Calculated properties

SiGe5P8 (Pm, #6) | LAK | calculated band gap 0.3 eV
Cu3CoNi2P3 (Amm2) | GGA-PBE | volume 12 Å³/atom
WMoC (tungsten molybdenum carbide) (P3m1, #156) | WC | volume 12 Å³/atom
KNaGe7 (potassium sodium germanide) (P3m1, #156) | GGA-PBE | volume 22 Å³/atom
ScAlN2 (scandium aluminum nitride) (P4/mmm, #123) | r²SCAN | bulk modulus 232 GPa
CdZnO2 (cadmium zinc oxide) (R-3m, #166), in the unit cell of MgZnO2 | r²SCAN | mean distance to the nearest neighbour 2.096 Å | mean distance from the Cd site to its 6 nearest neighbours 2.202 Å
MnCo2Ge (Fm-3m) | r²SCAN | net magnetic moment 1.3 μB/atom; vs experiment: saturation moment per atom 1.23 μB (Heusler)
Ba2TiSnO6 (P4/mmm) | GGA-PBE (remark: doubtful) | hole mass (harmonic mean over directions) 1.293 m_e
CdZnCl4 (cadmium zinc chloride), atomically thin sheet, biaxial in-plane strain ε = +0.5% | GGA-PBE (remark: without LO-TO splitting) | highest zone-center phonon frequency 242 cm-1
AlFeP2S6, atomically thin sheet, uniaxial Δa/a0 = +2.4%, with a the shortest lattice vector | GGA-PBEsol | ionization energy 4.5 eV
HfSnS4 (hafnium tin sulfide) (P3m1, #156) | LDA+SOC | mean electron effective mass 0.56 m_e
hexagonal boron nitride, uniaxial strain ε = +1.5% along [1-100] | GGA-PBEsol | calculated band gap 3.4 eV; vs experiment: unstrained BN (hexagonal, P63/mmc): band gap 6.4 eV (approximate)
thallium metaphosphate (P-421c, #114), uniaxial strain ε = -1% along [001] | SevenNet-l3i5 (machine-learned potential) | volume 17 Å³/atom
Sn2GeSi3N8 (Pm, #6) | revPBE+D3(BJ) (remark: doubtful) | hole mass (harmonic mean over directions) 1.537 m_e
YVO3 (yttrium vanadium oxide) (Pm-3m, #221) | GGA-PBEsol (remark: doubtful) | net magnetic moment 0.1 μB/atom
BaSrNF (R3m, #160) | GGA-PBE (remark: doubtful) | hole mass (harmonic mean over directions) 3.978 m_e
scandium aluminate (C2/m, #12), -2.25% strain along the [100] axis, no transverse cell relaxation | PET-OMat-S+D3(BJ) (machine-learned potential) | energy relative to the unstrained cell 4.297 meV/atom | uniaxial stress, positive in tension -5.487 GPa
V-W compound VW2 (Fmmm, #69), (001) in-plane biaxial strain of +0.8% | GGA-PBEsol | longest distance from W to its first shell of neighbours 3.154 Å | strain normal to the (001) plane -0.712 %
β-silicon nitride (P63/m, #176), initial structure: P63/m | HSE | calculated band gap 5.8 eV; vs experiment: Si3N4 (amorphous): band gap 5.0 eV (approximate value)
In2SeS (P-6m2), +1% biaxial strain in the (0001) plane | r²SCAN+D3(BJ) | lattice constant a 3.985 Å | lattice constant c 16.52 Å | density 4.979 g/cm³ | mean distance to the nearest neighbour 2.592 Å | shortest distance from Se to its first shell of neighbours 2.634 Å | longest distance from Se to its first shell of neighbours 2.635 Å
AlBN2 (R3m, #160) | r²SCAN | density 3.330 g/cm³ | mean distance to the nearest neighbour 1.643 Å | lattice constant a 2.853 Å | lattice constant c 13.97 Å | mean distance from the N site to its first shell of neighbours 1.718 Å
quartz (silicon dioxide) (P3121, #152), (0001) in-plane biaxial strain of -0.75% | PBE+D3(BJ) | calculated band gap 6.9 eV; vs experiment: unstrained SiO2 (quartz, P3121): band gap 9.0 eV (approximate)
Mo4Se5S3 (Cm), +0.5% uniaxial strain along [010] | r²SCAN+D3(BJ) | volume 20 Å³/atom
CdZnTe2 (P-4m2), +1.2% biaxial strain in the (110) plane | r²SCAN | lowest optical phonon at the zone centre (negative if imaginary) 45.00 cm⁻¹
Cs3LaBr6 (cesium lanthanum bromide) (Fm-3m, #225), in the unit cell of Cs3YBr6 | r²SCAN | mean distance to the nearest neighbour 3.218 Å | mean distance from the La site to its 6 nearest neighbours 2.883 Å
HfPt2SSe5, atomically thin sheet, uniaxial Δa/a0 = +1%, with a the shortest lattice vector | PW91 (remark: doubtful) | electron affinity 4.8 eV
Si3C5 (P-43m) | GFN1-xTB (tight binding) (remark: without LO-TO splitting) | highest zone-center phonon frequency 827 cm-1
TaNbP2 (tantalum niobium phosphide) (Imm2, #44), biaxially strained by +2% in the (001) plane, cell otherwise fixed | GGA-PBE | energy relative to the unstrained cell 18.53 meV/atom | mean in-plane stress, positive in tension 9.066 GPa
Zn2ZrTiO6 (zinc zirconium titanium oxide) (R3, #146) | LDA (remark: doubtful: it includes the strain energy of another functional's geometry) | formation energy -2.7 eV/atom
FeCo3 (Cmmm), +1.2% biaxial strain in the (001) plane | GGA-PBEsol | lattice constant a 4.998 Å | lattice constant b 7.035 Å | lattice constant c 2.457 Å | density 8.942 g/cm³ | mean distance to the nearest neighbour 2.457 Å | shortest distance from Co to its first shell of neighbours 2.457 Å
L12 TiPd3 (Pm-3m, #221) | r²SCAN+rVV10 | formation energy -0.7 eV/atom; vs experiment: TiPd3 (P63/mmc): formation enthalpy -260 kJ/mol (powder, direct synthesis calorimetry)
ZrHfO4 (zirconium hafnium oxide) (P-4m2, #115), pressurized to 6 GPa | GGA-PBE | change in volume -3.227 %